Crystal; Symmetry; System; Functional; Remark; Theoretical energy band gap [eV]; lab value
indium gallium phosphide In3GaP4; Amm2, orthorhombic; -; PBE+D3(BJ); -; 0.5; In0.75Ga0.25P (P63mc): band gap = 1.6 eV (nanostructure, 10 K, photoluminescence assigned to band-to-band emission)
cadmium mercury sulfide CdHgS2; R3m, rhombohedral; (11-20) surface plane, 8.3 Å film; PBE; -; 1.2; -
NaBaP; P-62m; -; HSE06@PBE; -; 1.6; -
rutile HfO2; P42/mnm; (001) surface, 8.0 Å film; HSE03; -; 4.3; bulk HfO2 (monoclinic, P21/c): band gap = 5.7 eV
indium aluminum nitride In3AlN4; P3m1, trigonal; -; rSCAN; -; 0.6; -
molybdenum chromium silicide MoCr2Si6; C222, orthorhombic; -; vdW-DF-cx; -; 0.2; -
zinc-blende indium antimonide; F-43m, cubic; (110) surface plane, 9.4 Å film; PBE; -; 0.7; bulk InSb (sphalerite, F-43m): band gap = 0.17 eV (300 K, direct)
B-tantalum pentoxide; -; (001) surface plane, 8.0 Å film; HSE06@PBE; -; 4.8; bulk Ta2O5 (phase not stated): band gap = 4.0 eV (approximate)
Fe2GeSi; P2_1, monoclinic; (100) surface plane, 13.7 Å film; r2SCAN; -; 0.0; -
GaAlAsP; I2_12_12_1, orthorhombic; -; HSE06@PBE; -; 2.1; -
intermetallic La2AuZn; P4/mmm, tetragonal; (110) surface plane, 5.4 Å film; PBE; -; 0.0; -
BaCaF2Cl2; Imma; -; WC; -; 5.8; -
Rb2B2SeS5; P2_1, monoclinic; -; HSE06@PBE; -; 3.2; -
intermetallic PtNi2CuAl6; P3m1, trigonal; -; r2SCAN; -; 0.0; -
HfZrSe4; C2/m; -; HSEsol; doubtful: the step to a band edge, which was taken from another method's bands, may not hold here; 0.7; -
potassium cadmium trichloride; Pnma, orthorhombic; -; HSE06; -; 5.0; -